GW (G0W0 from HSE06) run on Ge3Si (space group P3m1) finished: calculated smallest direct gap = 0.972 eV
HSE12s run on Cs₄Mg₂Zn₂As₃P (space group #42) finished: calculated smallest direct gap = 1.308 eV
HSE06 run on SnGe7Si4 (space group P1), -1.6% biaxial strain in the (001) plane finished: calculated smallest direct gap = 1.247 eV
GW (G0W0 from r2SCAN) run on Sc2CuAgSn2S6 (space group Cm), +2% uniaxial strain along [100] finished: calculated smallest direct gap = 2.433 eV
LC-ωPBE run on Pb4SeTe3 (space group P4/mmm) finished: calculated smallest direct gap = 4.671 eV
LDA run on Ba₂CaWO₆ (space group #12), +2% uniaxial strain along [001] finished: calculated smallest direct gap = 2.839 eV [measured: unstrained Ba2CaWO6 (I4/m): band gap = 3.6 eV (powder, diffuse reflectance)]
r2SCAN run on Cs₂ThBr₂I₄ (space group #12) finished: calculated smallest direct gap = 3.705 eV
HSE06 run on CsZnTlF₄ (space group #107) finished: calculated smallest direct gap = 5.738 eV, hole mass (harmonic mean over directions) = 1.533 m_e, shear modulus (Hill average) = 9.57 GPa, Young's modulus (Hill average) = 25.69 GPa, elastic constant C11 = 56.18 GPa, elastic constant C12 = 22.87 GPa
GW (G0W0 from PBE) run on Rb₂HgSe₂ (space group #139) finished: calculated smallest direct gap = 3.434 eV
HSE06 run on RbHS (space group Cmcm), at 3 GPa, started as Ama2 finished: calculated smallest direct gap = 4.455 eV, enthalpy relative to the Cmcm structure = 0.000 meV/atom
ωB97X run on Ca3STe2 (space group P-3m1) finished: calculated smallest direct gap = 7.550 eV
HSE06 run on Be₂Cd₂SeTe₃ (space group #42) finished: calculated smallest direct gap = 2.184 eV
RS-DDH run on SrSiO₃ (space group #221), -2.4% uniaxial strain along [110], other dimensions held finished: calculated smallest direct gap = 6.360 eV
HSE03 run on GaAlPAs (space group #160) finished: calculated smallest direct gap = 1.933 eV
HSE06 run on Cu₂CdPbSTe₃ (space group #8) (remark: doubtful) finished: calculated smallest direct gap = 0.253 eV
HISS run on TiMnCoSn (space group F-43m), +3% biaxial strain in the (001) plane, other dimensions held finished: calculated smallest direct gap = 1.756 eV, energy relative to the unstrained cell = 35.18 meV/atom, mean in-plane stress, positive in tension = 13.11 GPa
AK13 run on YInSSe (space group #160) finished: calculated smallest direct gap = 2.545 eV
PBE0 run on CaSr₂Br₆ (space group #166) finished: calculated smallest direct gap = 6.258 eV
HSE06 run on Ca3SeC3 (space group Cmmm) finished: calculated smallest direct gap = 1.099 eV, hole mass (harmonic mean over directions) = 0.831 m_e
HSE06 run on La2GeMoO8 (space group I-4), +2.4% biaxial strain in the (001) plane finished: calculated smallest direct gap = 4.040 eV
HSE06+D3(BJ) run on Sb₂S₂Se (space group #166), at 1.5 GPa finished: calculated smallest direct gap = 0.527 eV [measured: Sb2S2Se (alloy, Pnma): band gap = 1.42 eV (film, optical transmission)]
HISS+SOC run on Na3H2At (space group I4/mmm), +1% biaxial strain in the (001) plane finished: calculated smallest direct gap = 4.277 eV
evGW0@r2SCAN run on PbNb₂O₆ (space group #12) finished: calculated smallest direct gap = 4.728 eV
SCAN0 run on TiAs₂O₆H₂ (space group #147) finished: calculated smallest direct gap = 5.612 eV
r2SCAN+D3(BJ) run on 1T-PtS₂ (space group #164), at 1.5 GPa finished: calculated smallest direct gap = 0.895 eV
LDA run on Ag₂TlInI₄ (space group #10), on the lattice of Na2TlInI4 finished: calculated smallest direct gap = 1.635 eV
HSE06 run on Na₂SiSeO₆ (space group #146), +0.75% biaxial strain in the (11-20) plane finished: calculated smallest direct gap = 5.217 eV, energy relative to the unstrained cell = 0.623 meV/atom, mean in-plane stress, positive in tension = 1.620 GPa
HSE06 run on Pb₂HfGeN₄ (space group #8) finished: calculated smallest direct gap = 3.169 eV, hole mass (harmonic mean over directions) = 0.754 m_e
r2SCAN+D3(BJ) run on LuAuO₂ (space group #194) finished: calculated smallest direct gap = 2.935 eV
HSE06 run on Cd5ZnSeS3Te2 (space group Cm) finished: calculated smallest direct gap = 1.349 eV
PBE0 run on K₂RhO₂F (space group #164) finished: calculated smallest direct gap = 4.478 eV
HSE06 run on Cd₄MgZnSe₅Te (space group #8), -3% biaxial strain in the (001) plane, other dimensions held finished: calculated smallest direct gap = 1.758 eV, energy relative to the unstrained cell = 18.61 meV/atom, mean in-plane stress, positive in tension = -3.694 GPa